Simulation summary

periclase (MgO) by r2SCAN -> mean atomic volume 9.3 Å³/atom; vs lab value: volume 9.35 Å³/atom (300 K, diffraction)
orthorhombic YInO₃(100) surface by r2SCAN -> specific surface energy 1.38 J/m²
MoSi31 (Cm) by r2SCAN (remark: the magnetic order is undecided) -> maximum local moment m_max 1.25 μ_B, magnetization 0.04 T, min(E_non-FM) − EFM -2 meV per magnetic atom
W-Al compound W₂Al (P-3m1), (11-20) surface by r2SCAN -> specific surface energy 2.66 J/m²
tungsten molybdenum oxide WMoO₆ (Amm2) by r2SCAN -> mass density 5.52 g/cm^3, E_compound − E_competing phases 7 meV/atom
RhZn8Si7Sb16 (I-4), (112) surface by PBEsol -> specific surface energy 0.60 J/m²
scandium gallium telluride Sc₁₀Ga₃Te₃ (P-62m) by r2SCAN -> net spin moment 0.00 μ_B/atom
fluorite-type SrCl2 (Fm-3m) by r2SCAN+rVV10 -> net spin moment 0.00 μ_B/atom
Rh3TlPbS2 (R-3m) by r2SCAN+rVV10 -> net spin moment 0.00 μ_B/atom
Hf-Ni-Au compound HfNi₄Au (F-43m), (100) surface, NSP calculation by r2SCAN -> specific surface energy 2.43 J/m²
CrSiTe₃ (R-3) by r2SCAN+rVV10 -> theoretical energy band gap 0.66 eV; vs lab value: band gap 0.4 eV (layered rhombohedral R-3, single crystal, 300 K, UV-visible absorption)
δ′-SrSiO₃ (P2₁/c), Mg at an interstitial site by the study of a defect (r2SCAN, against HSE06's band edges) -> energy to form the interstitial from its elemental reservoir at a mid-gap Fermi level -0.04 eV